Computed values

We ran PET-OMat-S+D3(BJ) (machine-learned potential) on HfW2O8 [P-3m1] (remark: without LO-TO splitting) and found that its ω_max(Γ) is 1016 cm^-1.
We ran EAM (force field) on WPt5 [P-62m, no. 189] (4.5 GPa) (remark: without LO-TO splitting) and found that its ω_max(Γ) is 156 cm^-1.
When VPbO2 [R-3m, no. 166] (+3% uniaxial strain parallel to [1-100]) is calculated with CHGNet 0.3.0 (machine-learned potential) (remark: without LO-TO splitting), the ω_max(Γ) is 495 cm^-1.
We ran r2SCAN on zinc-blende HgTe (biaxial ε_∥ = -3%, (001) plane) (remark: without LO-TO splitting) and found that its ω_max(Γ) is 111 cm^-1. In the lab, HgTe (zinc blende, F-43m) shows a highest zone-centre phonon of 116 cm⁻¹ (film, 1.5 K, resonant Raman scattering).
When Fe2Pt3 [I4/mmm, no. 139] is calculated with PBEsol (remark: without LO-TO splitting), the ω_max(Γ) is 266 cm^-1.
When ZrSn3S3Se5 [P3m1, no. 156] is calculated with r2SCAN+rVV10 (remark: without LO-TO splitting), the ω_max(Γ) is 326 cm^-1.
When orthorhombic WB (uniaxial [001] strain of +1%, laterally clamped) is calculated with PET-MAD-S 1.6 (machine-learned potential) (remark: without LO-TO splitting), the ω_max(Γ) is 632 cm^-1.
We ran PBEsol on Be2Zn3S4Se [I-4m2, no. 119] (strained +1.2% in shear between [100] and [001]) (remark: without LO-TO splitting) and found that its ω_max(Γ) is 590 cm^-1.
When Sr2ThLi2Se5 [C2/m, no. 12] is calculated with PBEsol (remark: without LO-TO splitting), the ω_max(Γ) is 379 cm^-1.
When Hf2Ta2C3N [Pmmm, no. 47] is calculated with PBEsol (remark: without LO-TO splitting), the ω_max(Γ) is 711 cm^-1.
We ran LDA on BaPbSe2 [P63/mmc] (remark: without LO-TO splitting) and found that its ω_max(Γ) is 175 cm^-1.
We ran PET-OMat-S (machine-learned potential) on HfMo5Ga2 [P-4m2, no. 115] (using the HfCr5Ga2 cell parameters) (remark: without LO-TO splitting) and found that its ω_max(Γ) is 366 cm^-1.
When Fe7Ni [R-3m, no. 166] is calculated with PBEsol (remark: without LO-TO splitting), the ω_max(Γ) is 288 cm^-1.
We ran PET-OMAD-S+D3(BJ) (machine-learned potential) on Mg2H2O3 [P-3m1, no. 164] (-2% uniaxial strain parallel to [11-20]) (remark: without LO-TO splitting) and found that its ω_max(Γ) is 3745 cm^-1.
When TiS3 [Cmcm, no. 63] (biaxial ε_∥ = -0.75%, (010) plane) is calculated with rVV10 (remark: without LO-TO splitting), the ω_max(Γ) is 529 cm^-1. Experimentally, unstrained TiS3 (P21/m) has a highest zone-centre phonon of 559 cm⁻¹ (298 K, Ag mode, Raman).
We ran MACE-MPA-0 (machine-learned potential) on PdNi2In [P4/mmm] (remark: without LO-TO splitting) and found that its ω_max(Γ) is 211 cm^-1.